## Sn$_{3}$S$_{3}$Se$_{2}$Te (P1), substitutional Sb impurity at the Te site, 1 in every 4 substituted
SG4 results
calculated energy gap between occupied and unoccupied states: 0.000 eV

## purple gold (AuAl$_{2}$), substitutional Ga impurity at the Al site, 1 in every 16 substituted
r2SCAN results
energy of substitution: 0.41 eV

## Ga$_{3}$S$_{4}$ (C2/m)
r2SCAN+D3(BJ) results
near-Fermi-level density of states (DOS, window half-width ≈ 0.4 eV): 0.160 states/eV per atom

## La4N2O3 (C2/m), (010) surface, 3.7 Å film
EV93 results
calculated band gap: 0.94 eV

## Pt$_{5}$W (R32), neutral Pt-on-W antisite, supercell size: 24 atoms, chemical potential limit: Pt-rich
HSE06 results
remark: doubtful: it includes the strain energy of another functional's geometry
energy of formation: -0.26 eV

## Sn$_{4}$AuAg$_{11}$ (Pmmm), intermediate pair configuration
HSE03 results
near-Fermi-level density of states (DOS, window half-width ≈ 0.4 eV): 0.258 states/eV per atom

## Ga$_{2}$ZnY$_{3}$ (P4/mmm), (1 1 0) facet, 5.0 Å thin film
PBEsol results
surface energy σ: 1.18 J/m²

## PdCs$_{2}$SeTe (Cm), substitutional Bi impurity at the Te site, 1 in every 7 substituted
PET-OMat-S (machine-learned potential) results
energy of substitution: 1.52 eV

## Hf7NbRh2Zn2 (Cm), close pair
PET-OMAD-S (machine-learned potential) results
defect pairing energy (negative when pairing is favourable): -0.158 eV

## Y4RuNi3 (P4/mmm), (110) surface, 4.7 Å film
PBEsol results
near-Fermi-level density of states (DOS, window half-width ≈ 0.2 eV): 0.843 states/eV per atom

## cesium silver bismuth chloride double perovskite
HSE06 results
calculated width of the largest electronic gap close to E$_{F}$: 2.832 eV
calculated energy gap between occupied and unoccupied states: 2.832 eV
measured: optical gap = 2.77 eV (at an unstated temperature)

## InLa$_{4}$Te$_{3}$ (I4/mmm)
r2SCAN results
near-Fermi-level density of states (DOS, window half-width ≈ 0.4 eV): 0.453 states/eV per atom